Pd in I4/mmm by GFN1-xTB (tight binding) -> V/N 15.8 Å³ per atom; vs experiment: Pd (Fm-3m): volume = 14.75 Å³/atom (diffraction)
ordered In1.5Al0.5O3 in R3, (0001) plane strained biaxially by +1.2% by DFT (PBE) -> conduction-band effective mass 0.18 mₑ
In2GaAl4P7 in Imm2, (001) plane strained biaxially by +0.5% by MACE-MPA-0 (machine-learned potential) -> energy difference ΔE with respect to the unstrained lattice 0.391 meV/atom, mean in-plane normal stress in the tension-positive convention 0.560 GPa
ordered TiGa0.5Al0.5 in Cmmm, (100) plane strained biaxially by +1.5% by DFT (PBEsol) -> V/N 15.8 Å³ per atom
LiMn2F7 in C2/c by DFT (r2SCAN) -> net magnetization 0.80 Bohr magnetons per atom
In3Ga2P3As2 in Imm2 by SevenNet-0 (machine-learned potential) -> V/N 25.2 Å³ per atom
SnSi3C4 in P-43m, +1% uniaxial strain along [111] by DFT (PBEsol) -> unit cell dimension a 4.534 Å, crystal density 4.472 g/cm³, mean nearest-neighbour distance 1.940 Å, minimum first-shell coordination distance d_min of Sn 2.107 Å, maximum distance from Sn to its first-shell neighbors 2.114 Å, mean lateral strain ε_lat -0.130 %
Nb2CSi in Pmmn, P = 12 GPa by DFT (r2SCAN) -> maximum distance from C to its first-shell neighbors 2.356 Å, volume change -5.508 %
CaNi2As2 in I4/mmm by DFT (r2SCAN) -> DOS near EF (about ±0.2 eV) 0.465 states/eV per atom
KSbF6 in P4_2/mcm, P = 2.5 GPa by DFT (PBEsol) (remark: doubtful) -> hole conductivity effective mass (directional harmonic mean) 5.385 mₑ
Pb2BiNbO6 in P4/mmm by MACE-MPA-0 (machine-learned potential) (remark: without LO-TO splitting) -> highest-frequency Γ mode without LO–TO splitting 690 cm-1
GaAlO3 in Cm, -2.25% biaxial strain in the (100) plane by PBE0@PBE -> calculated lowest direct bandgap 5.967 eV; vs experiment: GaAlO3 (alloy, R-3c): band gap = 6.45 eV (film, XPS energy-loss onset)
L12 Zr3Al by EAM (force field) -> incompressibility 85 GPa
fluorite-type ScH2 in Fm-3m by SevenNet-0 (machine-learned potential) -> V/N 9.1 Å³ per atom; vs experiment: volume = 9.12 Å³/atom (diffraction)
GaAl2N3 in Cm by PBE0+D4 -> calculated lowest direct bandgap 5.212 eV; vs experiment: GaAl2N3 (alloy, P63mc): band gap = 4.87 eV (film, optical transmittance and reflectance)
Re4SSe5Te2 in Pm by DFT-LDA -> DOS near EF (about ±0.4 eV) 0.303 states/eV per atom
W2MoReS8 in P-6m2 by PBE+D3(BJ) -> V/N 17.2 Å³ per atom
Ga2Al3P3As2 in R3m by DFT (PBE) -> unit cell dimension a 3.958 Å, c-axis lattice parameter 48.48 Å, crystal density 3.507 g/cm³, mean nearest-neighbour distance 2.407 Å, minimum first-shell coordination distance d_min of Ga 2.389 Å, maximum distance from Ga to its first-shell neighbors 2.485 Å
spinel MgCo2O4, initially I41/amd by MACE-MPA-0 (machine-learned potential) -> Debye temperature from elastic constants 550.9 K
Mg2Al5 in I4/mmm by DFT (r2SCAN) -> DOS near EF (about ±0.2 eV) 0.369 states/eV per atom
InSbTe3 in Cm, P = 0.5 GPa by DFT (PBE) -> V/N 39.7 Å³ per atom
HgB2TiO6 in R-3 by hybrid DFT (HSE06) -> calculated lowest direct bandgap 4.110 eV
BN in P63/mmc, +2% biaxial strain in the (0001) plane, other dimensions held by rVV10 -> lowest optical-branch frequency at the BZ center (negative for an imaginary mode) 35.64 cm-1
TiBiFe2O6 in R3, P = 1.5 GPa by DFT (PBEsol) (remark: not the ground state) -> DOS near EF (about ±0.2 eV) 0.571 states/eV per atom, spin polarisation of the electronic states near the Fermi level -98.12 %, max. atomic spin moment ms 3.495 Bohr magnetons